First-principles data

Al₂NiCo (P4/mmm)
functional: PBEsol
volume per atom: 11 Å^3/atom

SiGa (P63mc)
functional: PBE
volume per atom: 22 Å^3/atom

rhombohedral BiFeO3 (R3c), -4.5% biaxial strain in the (0001) plane
functional: PBE
remark: not the ground state; doubtful
strain energy: 37.11 meV atom⁻¹

ordered MgTe₀.₅S₀.₅ (P4/mmm)
functional: SevenNet-l3i5 (machine-learned potential)
Voigt–Reuss–Hill shear modulus: 31.03 GPa
aggregate Young's modulus Y (VRH): 78.41 GPa
C11: 98.87 GPa
C12: 34.09 GPa
C13: 32.43 GPa
C33: 101.3 GPa

AgO₄I (I-42m), biaxially strained by +1% in the (001) plane, cell otherwise fixed
functional: PBE+D3(BJ)
strain energy: 0.600 meV atom⁻¹
average in-plane stress (tensile positive): 0.917 GPa

3R-MoS2 (R3m)
functional: GW (G₀W₀@PBE)
calculated lowest direct bandgap: 2.301 eV

WLi₂O₄ (Fd-3m), +2.4% biaxial strain parallel to (001)
functional: PBEsol
volume per atom: 11 Å^3/atom
experimental value: unstrained WLi2O4 (C2/c): volume 10.36 Å³/atom (diffraction)

hexagonal FeTe
functional: PBE
net magnetic moment μ: 0.9 Bohr magnetons per atom

NiFeLi₂O₄ (I-4m2), -1.6% biaxial strain parallel to (110)
functional: PBEsol
remark: doubtful
density of electronic states g(E) within roughly 0.2 eV on either side of the Fermi level: 0.619 states/eV per atom

gamma-CuBr (F-43m), input structure in space group I-4m2
functional: LDA
E − E(P63/mmc): -52.53 meV atom⁻¹

In2TaVO8 (Amm2), -2.4% uniaxial strain along [010]
functional: MACE-MPA-0 (machine-learned potential)
strain energy: 3.081 meV atom⁻¹
longitudinal stress in uniaxial tension (+) or compression (−): -2.682 GPa

AlRuLa₂O₆ (I4/m), +0.5% biaxial strain parallel to (001)
functional: SevenNet-0 (machine-learned potential)
strain energy: 0.429 meV atom⁻¹
average in-plane stress (tensile positive): 1.061 GPa

Lu₂AsPO₈ (I-4m2)
functional: SevenNet-0+D3(BJ) (machine-learned potential)
volume per atom: 12 Å^3/atom

ordered In₀.₇₅Ga₀.₂₅Te (I422), at 1 gigapascals
functional: r²SCAN
lattice parameter a: 8.336 Å
c-axis length: 7.129 Å
crystal density: 6.199 g/cm^3
average distance from each atom to its closest neighbor: 2.998 Å
shortest center-to-vertex distance in the Ga coordination polyhedron: 3.527 Å
maximum first-shell bond length around gallium: 3.565 Å

AlInZn₃O₆ (R3m), +0.5% biaxial strain parallel to (0001)
functional: LDA
volume per atom: 11 Å^3/atom

ordered Ga₀.₂Al₀.₈Sb (R3m)
functional: PBEsol
C13: 28.39 GPa
C33: 103.5 GPa
C44: 26.07 GPa
ν_H: 0.267
Vickers hardness (empirical model): 4.447 GPa
longitudinal wave velocity of the polycrystalline aggregate: 4.541 km/s

VFeSr₂O₆ (P4/mmm), at 8 gigapascals
functional: PBEsol
calculated energy gap: 0.0 eV

TiSiC₂ (P3m1)
functional: PET-MAD-S 1.6 (machine-learned potential)
C44: 74.07 GPa
ν_H: 0.256
longitudinal wave velocity of the polycrystalline aggregate: 9.553 km/s
polycrystalline shear wave velocity: 5.475 km/s
elastic Debye temperature θ_D: 799.4 K

SnC₇ (P-43m)
functional: PBEsol
ΔH_f: 1.3 eV/atom

MoW₃S₄Se₄ (Pmm2), biaxially strained by +2% in the (010) plane, cell otherwise fixed
functional: GFN1-xTB (tight binding)
strain energy: 9.133 meV atom⁻¹
average in-plane stress (tensile positive): 3.917 GPa

ordered Zr₀.₅Hf₀.₅O₂ (P4/mmm), at 10 gigapascals
functional: MACE-MPA-0 (machine-learned potential)
volume per atom: 11 Å^3/atom

CoW3 (Fm-3m)
functional: MACE-MPA-0 (machine-learned potential)
volume per atom: 15 Å^3/atom

AlAgSeTe (Cc), -3.6% biaxial strain parallel to (001)
functional: PBE
maximum first-shell bond length around silver: 2.766 Å
lattice strain Δd/d_0 of the (001) planes: 4.789 %

TaTiN₂ (P4/mmm), +2% biaxial strain parallel to (001)
functional: PBEsol
lattice parameter a: 3.108 Å
c-axis length: 4.259 Å
crystal density: 10.37 g/cm^3
average distance from each atom to its closest neighbor: 2.129 Å
shortest center-to-vertex distance in the Ta coordination polyhedron: 2.129 Å
maximum first-shell bond length around tantalum: 2.198 Å